DFT results

Calculations on chalcopyrite AgAlS$_2$ with PBEsol+D3 yield a formation enthalpy of -0.9 eV/atom. With HSE06, we obtain for ilmenite-type MnNiO3 in R-3 (-1% biaxial strain in the (0001) plane) a lattice parameter a of 4.835 angstrom, a length of lattice vector c of 13.73 angstrom, a calculated density of 5.793 g/cm³, a nearest-neighbor distance averaged over all atoms of 1.887 angstrom, a minimum first-shell coordination distance d$_{min}$ of Mn of 1.862 angstrom and a longest Mn bond length in the first coordination shell of 1.899 angstrom. Measurements on unstrained MnNiO3 (ilmenite, R-3) find a = 4.905, c = 13.582 Å. With PBEsol, we obtain for MgMoIr2 in P4/mmm a bulk modulus of 207 GPa. Calculations on Sr2CN2F2 in P-3m1 (+1% uniaxial strain along [1-100]) with HSE06 yield an atomic volume of 17 Å³/atom. Calculations on Fr2AsCl5 in I4mm (+1.5% biaxial strain in the (001) plane, other dimensions held) with PBEsol yield an E$_{strain}$ of 1.070 meV atom⁻¹ and an average of the two in-plane principal stresses (tension taken as positive) of 0.292 GPa. With r2SCAN, we obtain for Pd$_2$CuIn in P4/mmm a N(E) within ~0.2 eV of E$_F$ of 0.235 states/eV per atom, a Fermi velocity averaged over the Fermi surface of 6.672 10⁵ m/s, a polycrystalline shear modulus in the Voigt-Reuss-Hill approximation of 58.94 GPa, a Hill-averaged Young's modulus of 156.6 GPa, an elastic stiffness c11 of 207.4 GPa and an elastic stiffness c12 of 119.0 GPa. Calculations on MgSnPAs in I212121 with PBEsol (remark: without LO-TO splitting) yield a highest optical phonon frequency at Γ of 337 cm⁻¹. Calculations on BiSbTe$_3$ in P2$_1$/m with MACE-MPA-0 (machine-learned potential) yield an atomic volume of 37 Å³/atom. Calculations on BaZnGa in P-6m2 with PBEsol (remark: doubtful: two programs disagree under PBEsol) yield a phonon-limited basal-plane resistivity at 300 K of 43.26 μΩ cm, a c-axis ρ$_e$-ph at 300 K of 150.5 μΩ cm and an electron-phonon mass enhancement parameter λ of 0.774. With r2SCAN, we obtain for K$_2$NaTaO$_8$ in I-42m a low-frequency dielectric constant of 15. With r2SCAN, we obtain for AuGeAs in R3m (keeping the AuSiAs lattice) a calculated E$_g$^dir of 1.583 eV. Calculations on Cu2CdPbS2Se2 in C2 (+3.6% shear strain between [010] and [100]) with r2SCAN yield a nearest-neighbor distance averaged over all atoms of 2.395 angstrom, a minimum first-shell coordination distance d$_{min}$ of Se of 2.439 angstrom and a longest Se bond length in the first coordination shell of 2.709 angstrom. With r2SCAN, we obtain for YGaF6 in Fm-3m (-1% biaxial strain in the (001) plane) a calculated E$_g$^dir of 7.696 eV. Calculations on Ti2NiPd5 in I4/mmm with EAM (force field) yield a bulk modulus of 139 GPa. Calculations on ScGaAl$_2$N$_4$ in P4mm with PBEsol yield a lowest optical phonon frequency at Γ (imaginary shown as negative) of 149.0 cm⁻¹. Calculations on Cs$_2$Ag$_2$HfS$_4$ in C222 with PBEsol yield an atomic volume of 28 Å³/atom. Calculations on Sc2TiNbGe2 in P-4m2 with MACE-MPA-0 (machine-learned potential) yield a formation enthalpy of -0.7 eV/atom. With HSE06, we obtain for rock-salt ScS (+3.6% uniaxial strain parallel to [110]) a calculated bandgap energy of 0.0 eV. In the lab, unstrained ScS (Fm-3m) shows a band gap of 0 eV (metallic, no gap). With HSE06, we obtain for AlB2-type ScB$_2$ in P6/mmm (remark: doubtful: it includes the strain energy of another functional's geometry) a formation enthalpy of -0.9 eV/atom. Measurements on it find a formation enthalpy of -307 kJ/mol (298 K, solute-solvent drop calorimetry). Calculations on SrPtNi in Imma with r2SCAN yield an atomic volume of 18 Å³/atom. Calculations on Pt3Hg2 in P-3m1 with HISS yield a calculated bandgap energy of 0.0 eV. Calculations on YScAu$_2$Ga$_2$ in P-3m1 with r2SCAN yield a calculated bandgap energy of 0.0 eV. With MGGAC, we obtain for Mg$_2$CdSc$_6$Zn$_3$ in Cmmm a N(E) within ~0.4 eV of E$_F$ of 0.733 states/eV per atom. Calculations on NaBiF4 in P4/mmm with SevenNet-l3i5 (machine-learned potential) yield an atomic volume of 15 Å³/atom.